Task: estimate the PBEsol0 result for HfS3Se7Zr4 (P3m1, no. 156) (+3% uniaxial strain along [11-20], other dimensions held).
Answer: theoretical band gap 1.7 eV

Task: estimate the HSE06 hybrid DFT result for CaCu2S4Si (I-42m, no. 121) (+0.8% uniaxial strain along [100]).
Answer: theoretical band gap 3.1 eV

Q: What does HSE06 hybrid DFT give for CdPb2SnTe4 (R-3m, no. 166)?
A: The theoretical band gap is 0.5 eV.

Task: estimate the HISS result for NbVO5 (Pnma).
Answer: theoretical band gap 4.1 eV

Task: estimate the DFT (PBEsol) result for silicon carbide (SiC) (P3m1, no. 156) (+3% uniaxial strain along [11-20], other dimensions held).
Answer: theoretical band gap 1.4 eV
Experimentally, unstrained SiC (4H, P63mc) has a band gap of 3.26 eV (300 K).

Task: estimate the HSE06 hybrid DFT result for BaCs2O4Pt (I-4m2, no. 119) (remark: doubtful).
Answer: theoretical band gap 0.5 eV

Task: estimate the HSE06+D3(BJ) result for CdNSY (R-3m, no. 166) (on the lattice of YZnNS).
Answer: theoretical band gap 1.3 eV

Task: estimate the HSE06 hybrid DFT result for LiOsSnV (F-43m, no. 216).
Answer: theoretical band gap 0.8 eV

Task: estimate the TM result for B2 PdCu (Pm-3m).
Answer: theoretical band gap 0.0 eV
Experiment gives PdCu (Pm-3m) a band gap of 0 eV (metallic, no gap).

Task: estimate the HSEsol result for AsB3N2 (C222, no. 21).
Answer: theoretical band gap 1.6 eV

Task: estimate the HSE12s result for In7Sn2 (P-31m, no. 162) (+0.8% biaxial strain in the (11-20) plane).
Answer: theoretical band gap 0.0 eV

Q: What does HSE06 hybrid DFT give for Pb4SSe2Te (P2/m, no. 10)?
A: The theoretical band gap is 0.6 eV.

Task: estimate the r2SCAN meta-GGA result for GeInTe2 (R-3m, no. 166) (+1.5% biaxial strain in the (0001) plane).
Answer: theoretical band gap 0.0 eV

Task: estimate the HSE06@PBE result for Mg3ZnSe4 (P4/mmm).
Answer: theoretical band gap 1.1 eV

Q: What does WC give for Al3Ca3Ge2Zn (P-62m, no. 189)?
A: The theoretical band gap is 0.0 eV.

Q: What does r2SCAN meta-GGA give for CaMg2Sr (C2/m, no. 12)?
A: The theoretical band gap is 0.0 eV.

Task: estimate the r2SCAN meta-GGA result for BaCdAsH (P4/nmm) (on the lattice of BaMgAsH).
Answer: theoretical band gap 1.2 eV

Q: What does HISS+SOC give for Tl3OCl (C2/m)?
A: The theoretical band gap is 0.8 eV.

Task: estimate the DD-RSH-CAM result for Cl4In2KTl (P2/m, no. 10) (on the lattice of RbTlIn2Cl4).
Answer: theoretical band gap 3.7 eV

Task: estimate the HISS result for AlRh2W (I4/mmm, no. 139).
Answer: theoretical band gap 0.0 eV

Task: estimate the PBEsol+DMFT result for Co3Ge2Sn2 (Immm, no. 71).
Answer: theoretical band gap 0.0 eV

Q: What does HISS give for Pb4Zr3O10 (I4/mmm) (on the lattice of Ba4Zr3O10)?
A: The theoretical band gap is 3.6 eV.

Q: What does DD-RSH-CAM give for CaN4SrTi2 (P4mm, no. 99)?
A: The theoretical band gap is 2.2 eV.

Task: estimate the DFT (PBEsol) result for CdLaY2 (Pmm2, no. 25) (on the lattice of LaY2In).
Answer: theoretical band gap 0.0 eV